We ran r2SCAN on YNi2Al3 in Cmcm and found that its volume is 15.9 Å³/atom.
When PbO in Cmcm is calculated with rev-vdW-DF2, the volume is 23.6 Å³/atom. Experimentally, PbO (P4/nmm) has a volume of 19.63 Å³/atom (78 K, diffraction).
We ran r2SCAN on LuO₃Pr in Cmcm, orthorhombic and found that its density is 8.58 g/cm³ and its energy above competing phases is 50 meV/atom.
We ran HSE06 on As₂Au₃NaTl₂ in R3m, rhombohedral and found that its computed band gap is 0.26 eV.
When NaOH·3H₂O in Cm, monoclinic is calculated with r2SCAN, the formation energy is -1.14 eV/atom.
When double perovskite BiCl₆Cs₂In is calculated with HSE06, the computed band gap is 1.29 eV.
When Ba₃Co₃O₈ in P2₁/m, monoclinic is calculated with r2SCAN+U, the largest atomic moment is 2.88 μB, the magnetisation is 0.00 T and the lead of parallel spins over the best other order is -192 meV per magnetic atom.
We ran r2SCAN+rVV10 on KLi4Br5 in Cmc21 and found that its formation energy is -1.74 eV/atom.
When CoFe₃Mn₂ in P4/nmm, tetragonal is calculated with r2SCAN, the volume is 12.4 Å³/atom.
We ran diffusion Monte Carlo on cohesion (with LDA's fixed nodes) on Be11CP6 in R3 and found that its cohesive energy by diffusion Monte Carlo is 3.82 eV per atom.
When Sr2InRuO6 in P21/c is calculated with PBE, the formation energy is -1.93 eV/atom.
We ran r2SCAN+U on Br₂CoI₂K₂ in P-4, tetragonal and found that its formation energy is -1.27 eV/atom.
When Ir₂P₂Th in P4/nmm, tetragonal is calculated with r2SCAN, the formation energy is -1.15 eV/atom.
When AlCuS₄Sn in I-4, tetragonal is calculated with r2SCAN, the formation energy is -0.73 eV/atom.
When C₅Ta₂Ti₂V in I4/mmm, tetragonal is calculated with r2SCAN, the shear modulus is 217 GPa and the Young's modulus is 524 GPa.
We ran DD-r2SCANH with spin-orbit coupling on Br₆CaSr₂ in Pnma, orthorhombic and found that its excess of the least direct gap over the band gap by DD-r2SCANH is 0.00 eV.
We ran r2SCANh on Mg₂P₄SiSn in I-42m, tetragonal and found that its computed least direct gap is 1.46 eV, its density is 2.93 g/cm³ and its energy above competing phases is 43 meV/atom.
We ran r2SCAN+rVV10 on As₃BiMn₂Sr₂ in Imm2, orthorhombic and found that its net magnetic moment is 0.00 μB/atom.
We ran r2SCAN+U on FeGe₂O₆Zn in C2/c, monoclinic and found that its net magnetic moment is 0.00 μB/atom.
When MnNPd in P4/mmm, tetragonal is calculated with r2SCAN, the formation energy is -0.36 eV/atom.
We ran r2SCAN+D4 on AsGeTe in P-3m1, trigonal and found that its formation energy is -0.03 eV/atom.
We ran PBE on Co2FeInSe4 in I212121 and found that its formation energy is -0.15 eV/atom.
We ran HSE06 on Cs₂Mo₆S₃Te₃ in P-62m, hexagonal and found that its computed band gap is 0.08 eV.
We ran r2SCAN on AcBa₂NbO₆ in P2₁/c, monoclinic and found that its formation energy is -3.25 eV/atom.